Computed values

We ran DFT-PBE on CuHf$_2$Sb$_3$ (space group P$\bar{4}$m2) and found that its electronic density of states near the Fermi level (within about 0.4 eV) is 0.533 states/eV per atom.
When MgNiO$_2$(11$\bar{2}$0) (space group R$\bar{3}$m) (9.0 Å film) is calculated with DFT-PBE, the magnetization M is 0.46 μ_B/atom.
We ran DFT (LDA) on a two-dimensional (2D) nanosheet of SnSSe (space group P3m1) (5 layers) (remark: doubtful) and found that its VBM depth below vacuum is 6.51 eV.
We ran hybrid DFT (HSE06) on PbSnSTe(11$\bar{2}$0) (space group R3m) (8.6 Å film) and found that its calculated minimum direct band gap is 1.419 eV.
We ran DFT-PBEsol on O substituting for Cl in Cs2TiCl6 (space group Fm-3m) (1 in 24) and found that its M$_{tot}$ per cell is 1 μ_B and its maximum local spin moment is 0.221 μ_B.
We ran DFT (LDA) on a two-dimensional (2D) nanosheet of W$_2$S$_3$Se (space group Pm) (2 layers) (remark: doubtful) and found that its electron affinity χ is 3.92 eV.
We ran DFT-PBE on Mg$_3$Lu(111) (space group Pm$\bar{3}$m) (10.4 Å film) (remark: doubtful: it includes the strain energy of another functional's geometry) and found that its surface energy σ is 0.83 J/m^2.
We ran PET-OMAD-S (machine-learned potential) on TlGaAlP$_3$(010) (space group Imm2) (8.0 Å film) and found that its surface energy σ is 0.75 J/m^2.
We ran DFT-PBE on γ′-TaCo$_3$ and found that its electronic density of states near the Fermi level (within about 0.2 eV) is 0.983 states/eV per atom and its average Fermi velocity is 2.504 10⁵ m/s.
When Hg$_2$ZnTe$_3$(010) (space group Imm2) (13.8 Å film) is calculated with HSEsol, the calculated band gap is 1.13 eV.
When TiSiC$_2$(11$\bar{2}$0) (space group R3m) (7.9 Å film) is calculated with DFT (LDA) (remark: doubtful: it includes the strain energy of another functional's geometry), the surface energy σ is 2.38 J/m^2.
When a sheet of γ-InSe (space group R3m) (1 layer) is calculated with DFT (LDA) (remark: doubtful: it includes the strain energy of another functional's geometry), the E$_{form}$ is -0.43 eV/atom.
We ran DFT-PBE on the (100) surface of BeCdSn2P4 (space group I-4) (5.7 Å film) and found that its surface energy σ is 0.59 J/m^2.
We ran HSE06@PBE on aluminum monoxycarbide(11$\bar{2}$0) (space group P$\bar{6}$m2) (8.7 Å film) and found that its calculated minimum direct band gap is 3.461 eV.
We ran rVV10 on a two-dimensional (2D) nanosheet of MoSTe (space group Cm) (1 layer) (remark: doubtful) and found that its electron band mass is 0.91 m_e.
We ran DFT-PBEsol on zinc blende gallium antimonide and found that its K$_0$ is 51 GPa. When it is measured, the bulk modulus is 56 GPa (zincblende).
We ran MACE-MPA-0 (machine-learned potential) on Ga$_2$NAs (space group P3m1) and found that its cell volume per atom is 17.3 Å3/atom.
We ran HSE06@PBE on zinc blende gallium(III) phosphide(110) (5.8 Å film) and found that its electron affinity χ is 4.76 eV. Experiment gives it an electron affinity of 3.74 eV ((110) face, photoemission ionisation energy less the band gap).
We ran SevenNet-l3i5 (machine-learned potential) on germanium-site lithium in ScGeSbTe$_4$ (space group R3m) (1 in 4) (remark: doubtful: it includes the strain energy of another functional's geometry) and found that its substitution energy E$_{sub}$ is -0.88 eV.
We ran WC on a two-dimensional (2D) nanosheet of α-germanium monoselenide (space group Pnma) (2 layers) and found that its electron affinity χ is 3.65 eV. As measured, GeSe (Pnma) has an electron affinity of 4.27 eV (ionisation energy less the band gap).
We ran DFT-PBE on MgLiBi(110) (space group F$\bar{4}$3m) (4.6 Å film) (remark: doubtful: the cells may differ in a second way, such as a distortion that only some of them made, so their differences needn't come from the stated change) and found that its VBM depth below vacuum is 4.26 eV.
When Hf4ZrTi2IrSi8 (space group Pm) is calculated with DFT-PBEsol, the E$_{form}$ is -0.79 eV/atom.
We ran DFT-PBE on tantalum-site niobium in TaTi$_3$Si$_4$ (space group Pmmm) (1 in 4) and found that its substitution energy E$_{sub}$ is -0.25 eV.
When SnSiO$_4$ (space group P$\bar{4}$2$_1$m) is calculated with DFT (LDA), the cell volume per atom is 9.7 Å3/atom.